vdW-DF-C09 predicts that C5NbTa4 in No. 12 has a DOS within ~0.2 eV of EF of 0.325 states/eV per atom.
LDA predicts that an isolated sheet of Pt4S7Se in No. 156 (2-layer) (remark: doubtful) has an ionization potential of 5.78 eV.
r2SCAN predicts that a neutral B vacancy in BO4Sb in No. 82 (24-atom cell, μi = μi(pure element)) (remark: doubtful: two programs disagree under PBEsol) has a defect formation energy of 10.99 eV.
HSEsol gives Sb2Se2Te in No. 166 a calculated Eg^dir of 0.351 eV.
PBEsol gives a Ge substitutional on As (site 1 of 4) in As4In5P in No. 160 (with 6.25% germanium) (remark: doubtful: the moment doesn't fit the electron count, so bands are partly filled on this k-mesh) a net magnetic moment of the simulation cell (spin only) of 0.554 μB and a highest spin moment of any atom of 0.080 μB.
PBE predicts that the (001) face of body-centered cubic Nb (thickness t = 13.2 Å) has a surface energy γ of 2.30 J/m2. Experimentally, Nb (Im-3m) has a mean surface energy of 2.1 J/m² (high temperature, near melting point).
PBEsol gives the (010) face of AuBiCoIn in No. 31 (thickness t = 14.2 Å) a DOS within ~0.2 eV of EF of 0.777 states/eV per atom, a near-EF spin polarization of -11.98 % and a highest spin moment of any atom of 0.789 μB.
PET-OMAD-S (machine-learned potential) gives Cu4NbTi in No. 38 a bulk elastic modulus of 153 GPa.
PBE+D3(BJ) gives a sheet of Bi2S3 in R-3m (1 layer) an average nearest-neighbor distance ⟨dNN⟩ of 2.777 Å, a thickness excluding van der Waals radii of 6.644 Å and an a-axis lattice constant of 3.997 Å.
PBE gives the (001) face of fcc Mg (thickness t = 6.8 Å) an average nearest-neighbor distance ⟨dNN⟩ of 3.119 Å, a z_max − z_min of the slab's atomic positions of 4.302 Å and a closest atom–atom distance of 3.119 Å.
r2SCAN predicts that MoNbS4 in No. 187 (remark: doubtful: the average over energy may be far from the value at the Fermi level itself, and can even change the other way) has a DOS within ~0.4 eV of EF of 0.359 states/eV per atom.
r2SCAN gives the (10-10) surface of Hf3CN2 in P6322 (14.2 Å film) a DOS within ~0.2 eV of EF of 0.372 states/eV per atom.
rev-vdW-DF2 predicts that an isolated sheet of 1T-Se2Ti (2-layer) has a DOS within ~0.2 eV of EF of 0.309 states/eV per atom.
LDA gives the (11-20) surface of Cd2ZnS2Se in P3m1 (4.1 Å film) (remark: doubtful: it includes the strain energy of another functional's geometry) a surface energy γ of 0.38 J/m2.
vdW-DF-C09 gives an As substitutional on Te (site 3 of 3) in Ga4STe3 in No. 156 (with 16.7% arsenic) a calculated energy gap between occupied and unoccupied states of 0.000 eV.
PBE predicts that a C substitutional on P in HfPSbTi in No. 186 (1 in every 8 substituted) has an a-axis lattice constant of 3.688 Å, a length of lattice vector c of 12.96 Å, an average distance from the impurity site to the 6 nearest atoms of 2.286 Å and a volumetric strain based on volume per atom of -1.833 %.
r2SCAN predicts that BiCl12Cs4Nb in No. 166 has a V/N of 33.3 Å³ per atom.
PBE+D3(BJ) gives S4TaW in No. 8 a bulk elastic modulus of 62 GPa.
r2SCAN predicts that NiPdPt4Si3 in No. 6 (remark: doubtful: it includes the strain energy of another functional's geometry) has a ΔHf of -0.64 eV/atom.
HSE06@PBE predicts that an isolated sheet of BN in No. 42 (2-layer) has a calculated Eg^dir of 5.727 eV. Measurements on BN (hexagonal (layered), P63/mmc) find a smallest direct gap of 6.42 eV (film, 300 K, photocurrent excitation spectroscopy).
PBEsol predicts that Hf2SiSn in No. 11 has a ΔHf of -0.59 eV/atom.
PBE predicts that the (110) face of C2TaTi in No. 123 (thickness t = 8.8 Å) has an E_vac − EF of 3.80 eV.
PBE gives the (110) face of CuMgSn in No. 216 (thickness t = 4.4 Å) a calculated E_gap of 0.00 eV.
PBE0@PBE predicts that Al5Ga2InSe5Te3 in No. 6 has a calculated E_gap of 2.24 eV.
PBEsol predicts that MAX-phase AlNTi2 has an a-axis lattice constant of 2.964 Å and a length of lattice vector c of 13.54 Å. As measured, it has a = 2.999, c = 13.65 Å.
PBEsol predicts that CdHgSTe in No. 25 has a bulk elastic modulus of 50 GPa.
PBE gives the (100) surface of In6Al in C2/m (5.8 Å film) an E_vac − EF of 3.91 eV.
PET-MAD-S 1.6 (machine-learned potential) predicts that the (11-20) face of AlInN2 in No. 156 (thickness t = 9.9 Å) has a surface energy γ of 1.52 J/m2.
PBE gives the (11-20) surface of CdMnTe2 in R3m (6.9 Å film) (remark: not the ground state) an ionization potential of 4.66 eV.
PBE+rVV10L gives an isolated sheet of SeTeW in No. 164 (3-layer) (remark: doubtful) an electron affinity (EA) of 4.16 eV.
rev-vdW-DF2 predicts that an isolated sheet of Ge2S5Sc2 in No. 164 (2-layer) has a cleavage energy Ecl of 0.29 J/m2.
PBE predicts that the (010) face of GeSi3W2 in No. 38 (thickness t = 6.9 Å) has an average nearest-neighbor distance ⟨dNN⟩ of 2.544 Å, a z_max − z_min of the slab's atomic positions of 5.200 Å and a closest atom–atom distance of 2.478 Å.